Calculated properties

r2SCAN+rVV10 run on monoclinic Zn2TiTe4 (P2) (remark: the magnetic order is undecided) finished: largest atomic magnetic moment = 0.64 μ_B, Js = 0.00 T, Fermi-level spin polarization magnitude = 13 %, FM stabilisation energy against the most favourable competing order = 2 meV per magnetic atom
r2SCAN+rVV10 run on α-SnS (Pnma) finished: volumetric mass density = 5.10 g/cc, E_coh per atom = 3.79 eV per atom; vs observed: density = 5.08 g/cm³ (288 to 298 K), cohesive energy = 682 kJ/mol (heats of formation)
r2SCAN+rVV10 run on VSI (Pnma), (301) surface finished: surface energy γ = 0.29 J/m²
DFT (r2SCAN) run on rhombohedral DyZr3N2 (R-3m) (remark: 4f moments left out; the magnetic order is undecided) finished: largest atomic magnetic moment = 0.10 μ_B, Js = 0.03 T, Fermi-level spin polarization magnitude = 3 %, FM stabilisation energy against the most favourable competing order = 1 meV per magnetic atom
DFT (r2SCAN) run on Zn5N3 (P-3m1) finished: cell volume per atom = 13.6 Å3/atom
DFT (r2SCAN) run on trigonal TiMo3Mn6Ge2 (P3m1) (remark: the magnetic order is undecided) finished: largest atomic magnetic moment = 2.55 μ_B, Js = 0.00 T, Fermi-level spin polarization magnitude = 0.00 %, FM stabilisation energy against the most favourable competing order = -71 meV per magnetic atom
r2SCAN+rVV10 run on TiWO5 (P-1), no spin finished: volumetric mass density = 6.54 g/cc, E_coh per atom = 6.70 eV per atom
DFT (r2SCAN) run on TiCu3Au2 (I4/mmm) finished: ΔEf = -0.14 eV per atom
r2SCAN+rVV10 run on trigonal BiGa3O6 (P-3), NM calculation finished: cell volume per atom = 12.2 Å3/atom
DFT (r2SCAN) run on orthorhombic Cs3SrPtBi (Pmn21) finished: calculated minimum direct band gap = 1.30 eV
DFT (r2SCAN) run on hexagonal CaBi (P63/mmc), NM calculation finished: volumetric mass density = 6.03 g/cc, E_coh per atom = 3.12 eV per atom, D(EF) = 0.042 per eV per atom
DFT (r2SCAN) run on KCr4O8 (I4/m) finished: ΔEf = -2.27 eV per atom
DFT (r2SCAN) run on TiCo7 (Fm-3m), (331) surface finished: surface energy γ = 2.64 J/m²
DFT-PBEsol run on hexagonal NbMnSi (P-62m) finished: cell volume per atom = 13.5 Å3/atom; vs observed: volume = 14.07 Å³/atom (diffraction)
r2SCAN+U run on rhombohedral Ba3Mn2IrO9 (R-3m) finished: total magnetic moment per atom = 0.00 μB per atom
DFT (r2SCAN) run on tetragonal Mg3Fe4Pd6ZnAl6 (P4/mmm) finished: largest atomic magnetic moment = 2.22 μ_B, Js = 0.00 T, Fermi-level spin polarization magnitude = 0.00 %, FM stabilisation energy against the most favourable competing order = -40.9 meV per magnetic atom
DFT (r2SCAN) run on CoPd7Se8 (P-4) finished: bulk modulus B = 101 GPa
DFT (r2SCAN) run on trigonal Cr2Ge (P-3m1) finished: total magnetic moment per atom = 0.00 μB per atom
r2SCAN+rVV10 run on cubic Mn2TiGe (Fm-3m) finished: total magnetic moment per atom = 1.18 μB per atom
DFT (r2SCAN) run on rhombohedral LiSc2Cr3O6(CO3)2 (R-3) finished: volumetric mass density = 3.72 g/cc, E_coh per atom = 5.96 eV per atom
r2SCAN+DMFT at 600 K with a fixed double counting, paramagnetic run on monoclinic NiPdAu3 (Cm), double counting: fixed, bands: r2scan, kelvin: 600 finished: PM-state E_gap (DMFT) = 0.0 eV, maximum single-axis long-lived local moment of the paramagnetic phase from DMFT = 0.40 μ_B, largest equal-time local moment ⟨m_z²⟩^(1/2) from dynamical mean-field theory (DMFT) = 0.99 μ_B
PBEsol+DMFT at 600 K with a fixed double counting run on trigonal NbCr2C2 (P-3m1), double counting: fixed, bands: pbesol, kelvin: 600 finished: proportion of states on the magnetic ions at the poorer edge of the DMFT band gap, defined as 0 if the gap is absent or set by a broad band = 0.00 %
r2SCAN+rVV10 run on NiAlAsSe (P3m1) finished: cell volume per atom = 18.7 Å3/atom
DFT-PBEsol run on orthorhombic LaCo4Ru (Cmmm) finished: total magnetic moment per atom = 1.00 μB per atom
r2SCAN+U run on MnTe6O13 (R-3) finished: spin-spiral energy gain over the lowest collinear state = 0.0 meV per magnetic atom, fraction of the spin-twist energy cost canceled by competing exchange interactions = 0.00 %, canting angle from collinear alignment of the spin spiral's closest spins that rotate relative to each other = 0.00 degrees, spin-spiral twist rate q = 0 ° per nm
r2SCAN+rVV10 run on tetragonal MgBe2WN4 (I-42m) finished: ΔEf = -0.95 eV per atom
DFT (r2SCAN) run on tetragonal Pb2RuO4 (P42/mbc) finished: ΔEf = -1.21 eV per atom
DFT-PBEsol run on tetragonal Ni2Pd11Sn3 (P4/mmm) finished: cell volume per atom = 14.9 Å3/atom
r2SCAN+U run on LiMnF4 (P21/c) finished: ΔEf = -2.94 eV per atom
DFT (r2SCAN) run on orthorhombic AgScMoO5 (Pnma) finished: calculated bandgap = 2.09 eV
DFT (r2SCAN) run on orthorhombic FeGaGe2 (Cmmm) finished: ΔEf = 0.02 eV per atom
r2SCAN+rVV10 run on cubic CaCr2Te4 (Fd-3m) finished: largest atomic magnetic moment = 3.26 μ_B, Js = 0.33 T, FM stabilisation energy against the most favourable competing order = 25.8 meV per magnetic atom